Zn3InGaSe6 (space group R3, rhombohedral) / r2SCAN / electron effective mass: 0.16 m0
ZrTi2SnS8 (space group C2/m, monoclinic), +1.5% [010]/[001] shear strain / PBEsol / theoretical band-gap energy: 0.00 eV
Sc4HfNi5 (space group P4/mmm, tetragonal) / SG4 / DOS within ~0.2 eV of EF: 0.745 states/eV per atom
ScWN3 (space group Pmc2_1, orthorhombic) / PBEsol / mean atomic volume: 11.7 A^3/atom
Ca2ZnO3 (space group P-3m1, trigonal) / HSE06+BSE / n at 589 nm including e–h interaction: 2.085
AlSe, 2D sheet, under an in-plane biaxial strain of +2% / HSE06@PBE / theoretical band-gap energy: 2.56 eV
InAsSTe2 (space group Imm2, orthorhombic) / r2SCAN / theoretical band-gap energy: 0.00 eV
La3GeN2 (space group I4/mmm, tetragonal) / PBEsol / mean atomic volume: 23.2 A^3/atom
MgCuZn2O4 (space group I-42m, tetragonal) / PBEsol / mean atomic volume: 11.8 A^3/atom
Mo3NbW2Ag2 (space group Pmm2, orthorhombic), pressure: 3 GPa / PBEsol / DOS within ~0.2 eV of EF: 0.916 states/eV per atom
ramsdellite TiO2 (space group Pnma) / HSE06 / theoretical min. direct gap: 4.270 eV; vs experiment: TiO2 (anatase, I41/amd): smallest direct gap = 3.5 eV
CaCdTi4O8 (space group Amm2, orthorhombic) / HSE06 (remark: doubtful) / theoretical band-gap energy: 0.91 eV
MoPt5Cu4 (space group P4/mmm, tetragonal), biaxially strained by -2% in the (001) plane / r2SCAN / DOS within ~0.2 eV of EF: 0.685 states/eV per atom / energy relative to the unstrained structure: 9.229 meV atom⁻¹ / avg. in-plane stress (+ = tension): -5.434 GPa
B8 BeSe, pressure: 2 GPa / PBEsol / theoretical min. direct gap: 2.437 eV; vs experiment: BeSe (zincblende, F-43m) at ambient pressure: smallest direct gap = 5.5 eV (direct gap at zone centre)
CuTaF6 (space group P4_2/mcm, tetragonal) / PBEsol+U / theoretical band-gap energy: 2.60 eV
Li2HgSnS2Se2 (space group Fmm2, orthorhombic) / PBEsol / mean atomic volume: 23.9 A^3/atom
Cs2IrBr5 (space group P4/mmm, tetragonal) / LDA / DOS within ~0.2 eV of EF: 0.758 states/eV per atom
SrTiP2O8 (space group P-3m1) / MACE-MPA-0+D3(BJ) (machine-learned potential) / Hill shear modulus: 28.59 GPa / E_VRH: 76.40 GPa / elastic stiffness coefficient c11: 158.2 GPa / elastic stiffness coefficient c12: 132.9 GPa / elastic stiffness coefficient c13: 30.42 GPa / elastic stiffness coefficient c33: 85.82 GPa
Pb4Sn3Te7 (space group R3m, rhombohedral), under biaxial strain of -3.6% in the (0001) plane, other dimensions fixed / r2SCAN / mean nearest-neighbour (NN) spacing: 3.143 angstrom / minimum first-shell distance around Pb: 3.180 angstrom / first-shell Pb bond distance (max.): 3.196 angstrom
Ba3Fe2PbO9 (space group P-3m1, trigonal) / PBEsol (remark: not the ground state) / softest optical mode frequency at q = 0 (negative if unstable): -202.2 cm-1
MnAl2 (space group P4/mmm, tetragonal) / WC / DOS within ~0.2 eV of EF: 0.541 states/eV per atom / mean magnitude of the group velocity on the Fermi surface: 3.902 10⁵ m/s / near-EF spin polarization: -7.71 % / largest local magnetic moment (spin contribution): 1.450 μ_B
Rh2RuAl4 (space group R3m), +2% biaxial strain in the (0001) plane / PET-OMat-S (machine-learned potential) / energy relative to the unstrained structure: 10.04 meV atom⁻¹ / avg. in-plane stress (+ = tension): 5.242 GPa
BaVO3 (space group Pm-3m), -1.5% uniaxial strain along [111] / PBEsol (remark: doubtful) / net spin moment: 0.06 μB per atom
N (space group P-1, triclinic), -0.75% uniaxial deformation along [010] / GAM / theoretical min. direct gap: 6.912 eV; vs experiment: N2 (Pa-3): optical gap = 8.5 eV (film, 6 K, VUV absorption)
CoPt6In (space group P4/mmm, tetragonal), biaxially strained by +0.5% in the (001) plane / r2SCAN (remark: not the ground state) / mean atomic volume: 15.4 A^3/atom
gamma-InSe, +2% uniaxial deformation along [1-100] / HSE06+D3 / average strain perpendicular to the loading direction: -0.553 %
Pd5Ag2S (space group I4mm, tetragonal) / PBEsol / DOS within ~0.2 eV of EF: 0.401 states/eV per atom / Hill shear modulus: 37.12 GPa / E_VRH: 102.4 GPa / elastic stiffness coefficient c11: 159.0 GPa / elastic stiffness coefficient c12: 136.9 GPa / elastic stiffness coefficient c13: 110.8 GPa
CuCN (space group P6mm), on the lattice of AuCN / r2SCAN / theoretical min. direct gap: 2.398 eV
Cd4SnTe5 (space group I4/mmm, tetragonal) / PBEsol / mean atomic volume: 27.8 A^3/atom
C24H12B2N4S4 (space group P-1), at 1.5 GPa / r2SCAN+D3(BJ) / first-shell C bond distance (max.): 1.431 angstrom / volume strain εV: -9.270 %
Ni2PbGa2 (space group P6_3/mmc, hexagonal) / r2SCAN / DOS within ~0.2 eV of EF: 0.386 states/eV per atom / elastic stiffness coefficient c11: 140.0 GPa / elastic stiffness coefficient c12: 91.45 GPa / elastic stiffness coefficient c13: 85.79 GPa / elastic stiffness coefficient c33: 162.5 GPa / elastic stiffness coefficient c44: 71.13 GPa
AgSbS (space group Pnma, orthorhombic) / PBEsol / mean atomic volume: 26.1 A^3/atom